{"compound": "Ca4N2BrI", "space_group": "R-3m", "system": "O substituting for Br, 1 in 4", "method": "EV93", "remark": "doubtful", "total spin magnetic moment of the cell [Bohr magnetons]": 1.006, "max. atomic spin moment ms [Bohr magnetons]": 0.339}
{"compound": "Ag1 Au2 Cu1 In2", "space_group": "P-4m2, #115", "method": "DFT-r2SCAN", "a [Å]": 4.231, "unit-cell edge length c [Å]": 7.023}
{"compound": "Al1 Ir2 Pt3", "space_group": "Cmmm, #65", "method": "MACE-MPA-0 (machine-learned potential)", "E_form [eV per atom]": -0.27}
{"compound": "Au2 Bi2 Ge1 (110) surface", "space_group": "P-1, #2", "system": "7.7 Å thick", "method": "DFT-r2SCAN", "calculated band gap [eV]": 0.00}
{"compound": "As1 F10 Ge2 Sb1", "space_group": "P1, #1", "method": "SCAN", "remark": "doubtful", "electron effective mass [m_0]": 1.17}
{"compound": "C2 Cr1 Sc2 (001) surface", "space_group": "C2/m, #12", "system": "5.5 Å thick", "method": "HSE03", "electronic DOS in a window of about ±0.2 eV centered on the Fermi energy [states/eV per atom]": 0.504}
{"compound": "Pd8 Pt1", "space_group": "I4/mmm, #139", "method": "DFT-r2SCAN", "a [Å]": 8.289, "unit-cell edge length c [Å]": 3.917, "ρ [g cm⁻³]": 12.92, "mean distance to the closest neighbouring atom [Å]": 2.761, "shortest interatomic distance [Å]": 2.760}
{"compound": "Al3 Mg1 Rh4", "space_group": "P4/mmm, #123", "system": "Rh_Al^0 (site 2 of 3), 32-atom simulation cell, with respect to the elemental phases", "method": "r²SCAN+SOC", "E_form [eV]": 3.49}
{"compound": "Mg3 Rh4 Ti1", "space_group": "P4/mmm, #123", "system": "V_Rh^0, periodic cell with 32 atoms", "method": "DFT (LDA)", "electronic DOS in a window of about ±0.4 eV centered on the Fermi energy [states/eV per atom]": 0.415}
{"compound": "Nb1 S3 Se5 W3", "space_group": "Pm, #6", "method": "DFT (LDA)", "electronic DOS in a window of about ±0.4 eV centered on the Fermi energy [states/eV per atom]": 0.270}
{"compound": "Sr2MgAu", "system": "(110) film, about 8 Å thick (on the ordered crystal's own axes)", "method": "DFT (LDA)", "work function φ [eV]": 2.84}
{"compound": "Ti3TaMn2", "space_group": "P4/mmm", "method": "DFT-PBEsol", "lowest zone-center optical phonon frequency (negative if imaginary) [cm-1]": 57.88}
{"compound": "Br5 Cs1 Sn2", "space_group": "Fmmm, #69", "system": "V_Sn^0, 32-atom simulation cell, with respect to the elemental phases", "method": "DFT-PBEsol", "E_form [eV]": 2.42}
{"compound": "MgCd3Hf4Pt6", "space_group": "Pm", "method": "DFT-r2SCAN", "ρ [g cm⁻³]": 14.04, "mean distance to the closest neighbouring atom [Å]": 2.723, "a [Å]": 7.830, "b-axis length [Å]": 4.560, "unit-cell edge length c [Å]": 7.898, "β (conventional cell) [°]": 109.6}
{"compound": "hexagonal Ga2S3", "space_group": "P61", "system": "Te substituting for S (site 3 of 3), 1 in 18", "method": "r²SCAN+D4", "energy of substitution [eV]": 1.25}
{"compound": "Cd2AlIn3O8", "space_group": "R-3m", "method": "DFT-PBEsol", "remark": "doubtful", "direction-averaged optical dielectric constant": 4.762, "isotropically averaged refractive index n(λ → ∞)": 2.182}
{"compound": "C3 Si2 Ta1 (11-20) surface", "space_group": "P3m1, #156", "system": "8.5 Å thick", "method": "DFT-r2SCAN", "work function φ [eV]": 4.32}
{"compound": "Cs1 H1 Se1 (11-20) surface", "space_group": "R3m, #160", "system": "14.0 Å thick", "method": "DFT-PBEsol", "ionisation energy [eV]": 4.48}
{"compound": "Co3 Si1 Ti2 (10-10) surface", "space_group": "P63/mmc, #194", "system": "8.3 Å thick", "method": "DFT-r2SCAN", "surface energy [J m⁻²]": 2.90}
{"compound": "La1 Si1 Zn3 (100) surface", "space_group": "I4mm, #107", "system": "6.2 Å thick", "method": "DFT-HSE06", "calculated band gap [eV]": 0.00}
{"compound": "Cd4AsSe2I", "space_group": "I-42m", "method": "DFT-r2SCAN", "remark": "doubtful", "hole eff. mass (directional harmonic avg.) [m_0]": 0.236}
{"compound": "Ag1 Al1 Sn1 Te4", "space_group": "I-4, #82", "system": "Ag_Al^0, 35-atom simulation cell, with respect to the elemental phases", "method": "WC", "remark": "doubtful: it includes the strain energy of another functional's geometry", "E_form [eV]": 2.09}
{"compound": "TaS2", "system": "sheet", "method": "DFT-PBEsol", "electronic DOS in a window of about ±0.4 eV centered on the Fermi energy [states/eV per atom]": 0.451}
{"compound": "Ca1 Ge1 P1 Rh2 (100) surface", "space_group": "I4mm, #107", "system": "8.0 Å thick", "method": "r²SCAN+D3(BJ)", "surface energy [J m⁻²]": 1.73}
{"compound": "Rh8 V1", "system": "film, in (100) orientation,, around 8 Å thick, {110} surface in the parent cubic setting, substitutional Ni on the outermost Rh sites", "method": "DFT-r2SCAN", "remark": "doubtful", "net magnetic moment μ [μB/atom]": 0.45}
{"compound": "Pd8InAl2", "space_group": "P-1", "system": "neutral Pd vacancy (next to 1 Al, 2 In and 9 Pd), 33-atom cell", "method": "rev-vdW-DF2", "electronic DOS in a window of about ±0.4 eV centered on the Fermi energy [states/eV per atom]": 0.420}
{"compound": "B2 C1 Ce1 Rh2", "space_group": "I4/mmm, #139", "method": "DFT-r2SCAN", "a [Å]": 3.837, "unit-cell edge length c [Å]": 10.17, "ρ [g cm⁻³]": 8.418, "mean distance to the closest neighbouring atom [Å]": 1.932, "shortest interatomic distance [Å]": 1.505, "measured": "a = 3.843, c = 10.176 Å (diffraction)"}
{"compound": "Mo1 Si1 Ti1 (10-10) surface", "space_group": "P-62m, #189", "system": "5.9 Å thick", "method": "HSE12s", "work function φ [eV]": 4.14}
{"compound": "BaGa3Al", "space_group": "I4mm", "system": "(100) surface, 6.8 Å film", "method": "rev-vdW-DF2", "electronic DOS in a window of about ±0.2 eV centered on the Fermi energy [states/eV per atom]": 0.574}
{"compound": "Ag1 La2 Pt3 Si4", "space_group": "P-4m2, #115", "method": "DFT-r2SCAN", "electronic DOS in a window of about ±0.4 eV centered on the Fermi energy [states/eV per atom]": 0.398}
{"compound": "Mn4CrO8", "space_group": "C2/m", "system": "neutral Mn vacancy (site 1 of 3), 26-atom cell", "method": "DFT-r2SCAN", "remark": "not the ground state", "electronic DOS in a window of about ±0.4 eV centered on the Fermi energy [states/eV per atom]": 0.106, "spin polarisation in the vicinity of the Fermi level [%]": 97.73, "total spin magnetic moment of the cell [Bohr magnetons]": 29, "max. atomic spin moment ms [Bohr magnetons]": 4.129}
{"compound": "Cd2 Hg1 Te4 Zn1", "space_group": "Pmm2, #25", "method": "PBE0", "calculated maximum gap around the Fermi energy [eV]": 1.852, "calculated HOMO-LUMO gap [eV]": 1.852}